Computed values

Within DFT (r2SCAN), NbMnNiBe3 in R3m is found to have a largest local moment of 2.90 μB, a spontaneous magnetization of 0.36 T, a Fermi-level spin polarization magnitude of 98 % and an energy by which FM order is favored over the best competing order of 75 meV per magnetic atom.
Within r²SCAN+U, CaYMn2O6 in Pmc21 is found to have a largest local moment of 3.10 μB, a spontaneous magnetization of 0.75 T, a Fermi-level spin polarization magnitude of 100 % and an energy by which FM order is favored over the best competing order of 24 meV per magnetic atom.
vanadium tetrafluoride in Cmce was studied in r²SCAN+U+rVV10, where its largest local moment equals 0.75 μB, its spontaneous magnetization equals 0.00 T and its energy by which FM order is favored over the best competing order equals -14 meV per magnetic atom.
Eu2PdTl in P4/mmm was studied in DFT (r2SCAN) (remark: the magnetic order is undecided), where its largest local moment equals 6.84 μB, its spontaneous magnetization equals 0.00 T, its Fermi-level spin polarization magnitude equals 0.0 % and its energy by which FM order is favored over the best competing order equals -1 meV per magnetic atom.
Within r²SCAN+U+rVV10, R-manganese dioxide is found to have a largest local moment of 2.58 μB, a spontaneous magnetization of 0.00 T and an energy by which FM order is favored over the best competing order of -26 meV per magnetic atom. Experiment gives MnO2 (rutile, P42/mnm) an ordered moment of 2.34 μB (for Mn, neutron scattering).
LiCu4FeO8 in R3m was studied in DFT (r2SCAN) (remark: the magnetic order is undecided), where its largest local moment equals 2.27 μB, its spontaneous magnetization equals 0.25 T and its energy by which FM order is favored over the best competing order equals -52 meV per magnetic atom.
Within DFT (r2SCAN), KEu2F7 in Cmmm is found to have a largest local moment of 5.85 μB.
RbMnZrF7 in Cmcm was studied in DFT (PBE), where its largest local moment equals 4.24 μB, its spontaneous magnetization equals 0.00 T and its energy by which FM order is favored over the best competing order equals -1 meV per magnetic atom.